First-principles data

CoNi3O4 in Cmmm; PBE; spin polarization P close to the Fermi level: -33.42 %; maximum atom-resolved spin moment: 2.476 μB
GaGe2SbS5 in P3m1; MACE-MPA-0 (machine-learned potential) (remark: doubtful: it includes the strain energy of another functional's geometry); E_form: -0.27 eV/atom
BiTaF8 in Cmmm, external pressure of 1.5 GPa; PBE+D3(BJ) (remark: doubtful); electron effective mass: 1.15 m0
ordered Hg0.25Cd0.75S0.5Se0.5 in P3m1, ε_biax = +2% in the (0001) plane; GW (G0W0 from PBEsol); theoretical minimum direct band gap: 0.613 eV
Cd3Mg4O7 in Imm2, +1% uniaxial strain along [010], other dimensions held; PBEsol; electron effective mass: 0.24 m0
Ta2NbSe2Te4 in Cm, -0.75% uniaxial strain along [001]; PBE+D3(BJ); lattice constant a: 14.13 Å; unit cell dimension b: 3.524 Å; c: 8.919 Å; calculated density: 8.854 g cm⁻³; average nearest-neighbor distance ⟨d_NN⟩: 2.641 Å; d_min(Nb–first shell): 2.555 Å
monoclinic Ba2BiTaO6, ε_biax = -0.5% in the (001) plane; PBEsol; cell volume per atom: 15.5 A^3/atom
TiNiSi2 in P4/mmm, ε_biax = +2% in the (001) plane; r²SCAN; electronic density of states near the Fermi level (within about 0.2 eV): 0.425 states/eV per atom; average v_F: 4.722 10⁵ m/s
ZrNb5CN5 in P3m1; LDA; cell volume per atom: 10.6 A^3/atom
InGa2P2As in P3m1, external pressure of 2 GPa; GFN1-xTB (tight binding); cell volume per atom: 23.1 A^3/atom
Mo4SSeTe6 in Pm; MACE-MPA-0+D3(BJ) (machine-learned potential); Voigt–Reuss–Hill shear modulus: 23.32 GPa; Hill Young's modulus E_H: 59.51 GPa; ν (Hill average): 0.276
ordered Rb0.4K0.6Cl in C2/m, ε_biax = -1% in the (001) plane; SevenNet-0+D3(BJ) (machine-learned potential); E_strained − E_unstrained: 0.543 meV per atom; mean in-plane stress (negative in compression): -0.309 GPa
InGaP2 in P3m1; LDA; theoretical minimum direct band gap: 0.543 eV [expt.: Ga0.5In0.5P (alloy, F-43m): band gap 1.98 eV]
FeNi2F9 in P-3m1; PBE+U; lattice constant a: 5.420 Å; c: 6.589 Å
palladium ditelluride in P-3m1, external pressure of 3 GPa; MACE-MPA-0 (machine-learned potential); cell volume per atom: 24.1 A^3/atom [expt.: PdTe2 (P-3m1) at ambient pressure: volume 23.90 Å³/atom (113 K, diffraction)]
rock-salt InN in Fm-3m; PBEsol; Debye characteristic temperature from elastic data: 498.5 K; electronic density of states near the Fermi level (within about 0.2 eV): 0.009 states/eV per atom [expt.: InN (P63mc): Debye temperature 660 K (calorimetric, fit over narrow temperature range, heat capacity Debye fit)]
Co4SnP8 in I41/a; PBE; E_form: -0.10 eV/atom
ordered HfGe0.5Si0.5O4 in I-4m2; HSE06@PBE; theoretical bandgap energy: 6.81 eV
brownmillerite-type Sr2In2O5, -0.8% uniaxial strain parallel to [100]; PBE; electron effective mass: 0.28 m0
CrGaF5 in Immm; SevenNet-0 (machine-learned potential); cell volume per atom: 13.6 A^3/atom
LiBe2SiGe in P4/nmm, -1.5% equibiaxial strain in (001), other strain components zero; LDA; E_strained − E_unstrained: 3.939 meV per atom; mean in-plane stress (negative in compression): -3.111 GPa
InGaO3 in R3c; PW91; electron effective mass: 0.15 m0
zinc-blende GaSb in F-43m, +3% uniaxial strain along [111], other dimensions held; LDA; average nearest-neighbor distance ⟨d_NN⟩: 2.636 Å; d_min(Sb–first shell): 2.636 Å; distance from Sb to its farthest first-shell neighbor: 2.668 Å
ordered PbHf0.5Ti0.5O3 in P4/mmm; GW (G0W0 from PBE); theoretical bandgap energy: 2.57 eV
AuCrS2 in P-3m1; PBE; cell volume per atom: 17.3 A^3/atom [expt.: AuCrS2 (R3m): volume 18.78 Å³/atom (diffraction)]
MgZrBi2 in R-3m; PBEsol; cell volume per atom: 26.8 A^3/atom
NbCoCu in Imma; PBEsol; net spin moment: 0.08 Bohr magnetons per atom
ordered Cd0.5Hg0.5S in R3m, ε_biax = +1.2% in the (0001) plane; r²SCAN; cell volume per atom: 26.1 A^3/atom
Ta3CrSe8, two-dimensional crystal; PBE; work function φ: 4.72 eV
HgCd3Zn3Se7 in R3m; PBE+D3(BJ); theoretical bandgap energy: 0.15 eV
tetragonal molybdenum(IV) oxide, -3% uniaxial strain parallel to [110]; MACE-MPA-0 (machine-learned potential); cell volume per atom: 12.0 A^3/atom [expt.: unstrained MoO2 (P42/mnm): volume 11.02 Å³/atom (diffraction)]
LaSbAl2O6 in R3; PBE; hole conductivity effective mass (directional harmonic mean): 2.241 m0